Al₃Pt₄La (space group C2/m) was studied in SevenNet-0 (machine-learned potential), where its V/N equals 18.1 Å^3/atom.
Within PBEsol+U, LaCrCl5F (space group I4mm) is found to have a V/N of 29.3 Å^3/atom.
Within DFT-r2SCAN, Ni2AgIn2 (space group P3m1) is found to have a V/N of 16.9 Å^3/atom.
Within DFT-HSE06, ordered Hg₀.₂₅Zn₀.₇₅Te (space group Cm) is found to have a V/N of 30.5 Å^3/atom.
CoW₂ (space group I4/mcm) was studied in DFT-PBEsol, where its V/N equals 13.8 Å^3/atom.
PdHf₂P₂ (space group P6₃/mmc) was studied in DFT-PBEsol, where its V/N equals 16.6 Å^3/atom.
Mn₃Nb₂Ta (space group P4/mmm) was studied in DFT-r2SCAN, where its V/N equals 14.2 Å^3/atom.
NbB (space group Fm3̄m) was studied in DFT-HSE06, where its V/N equals 12.1 Å^3/atom. Experiment gives NbB (Cmcm) a volume of 11.39 Å³/atom (diffraction).
Within EAM (force field), Al₅Mo (space group R32) (remark: doubtful: it relaxed to a cell whose proportions differ from the given one's by over 8%) is found to have a V/N of 17.2 Å^3/atom. Experimentally, Al5Mo (R-3c) has a volume of 15.47 Å³/atom (diffraction).
Y5AsSb4 (space group I4/mmm) was studied in SevenNet-0 (machine-learned potential), where its V/N equals 29.0 Å^3/atom.
HfZr2PdNiCuAl3 (space group Pm) was studied in BEEF-vdW, where its V/N equals 16.9 Å^3/atom.
Within DFT-HSE06, InAlGa2P3As (space group Pm) is found to have a V/N of 22.2 Å^3/atom.
Within PET-OMAD-S (machine-learned potential), Y₂C electride (space group R3̄m) is found to have a V/N of 22.2 Å^3/atom. When it is measured, the volume is 22.71 Å³/atom (diffraction).
Within HISS, AuCa₂O₂Cl (space group R3̄m) is found to have a V/N of 18.9 Å^3/atom.
ordered In₀.₇₅Ga₀.₂₅Te₀.₅Se₀.₅ (space group Cm) was studied in PET-MAD-S 1.6+D3(BJ) (machine-learned potential), where its V/N equals 30.9 Å^3/atom.
hcp Ca (space group P63/mmc) was studied in MEAM (force field), where its V/N equals 43.5 Å^3/atom. When Ca (Fm-3m) is measured, the volume is 43.34 Å³/atom (diffraction).
YPo (space group Fm3̄m) was studied in PET-MAD-S 1.6 (machine-learned potential), where its V/N equals 31.7 Å^3/atom. In experiments on it, the volume is 30.53 Å³/atom (diffraction).
Within PET-MAD-S 1.6 (machine-learned potential), CdFrI₃ (space group C2/m) is found to have a V/N of 48.2 Å^3/atom.
Within EAM (force field), Pt₂CoFe (space group Cm) is found to have a V/N of 12.8 Å^3/atom.
CuNiZr₄ (space group I422) was studied in EAM (force field), where its V/N equals 17.9 Å^3/atom.
Within DFT-r2SCAN, RhRuLa₂Ge₄ (space group Pm) is found to have a V/N of 20.5 Å^3/atom.
AlSrBa₂O (space group P4/mmm) was studied in DFT-HSE06, where its V/N equals 31.2 Å^3/atom.
Within SevenNet-0 (machine-learned potential), Mg2PdH4 (space group I4/mmm) is found to have a V/N of 9.0 Å^3/atom.
Within PET-MAD-S 1.6 (machine-learned potential), Ag2Zn2InGa (space group Pm) is found to have a V/N of 17.6 Å^3/atom.
Within MACE-MPA-0 (machine-learned potential), ZnCaO₂ (space group P3₁21) is found to have a V/N of 14.4 Å^3/atom.
CrBaO₄ (space group I4₁/amd) was studied in AM05, where its V/N equals 17.7 Å^3/atom. As measured, CrBaO4 (Pnma) has a volume of 15.38 Å³/atom (diffraction).
Within MACE-MPA-0 (machine-learned potential), Zn₅Au₂Ir (space group I4/mmm) is found to have a V/N of 15.0 Å^3/atom.
Within DFT-r2SCAN, cubic perovskite FeBaO₃ is found to have a V/N of 12.2 Å^3/atom. Experiment gives FeBaO3 (R3m) a volume of 13.08 Å³/atom (293 K, diffraction).
ordered W₀.₅Mo₀.₅SSe (space group P2/m) was studied in r2SCAN+D3(BJ), where its V/N equals 19.2 Å^3/atom.
Within DFT-r2SCAN, La₂UO₆ (space group P3̄m1) is found to have a V/N of 14.5 Å^3/atom.
InAl3N2P2 (space group P3m1) was studied in DFT-PBEsol, where its V/N equals 16.0 Å^3/atom.
Al₃Sc₂SiGe (space group Cm) was studied in DFT-PBEsol, where its V/N equals 17.0 Å^3/atom.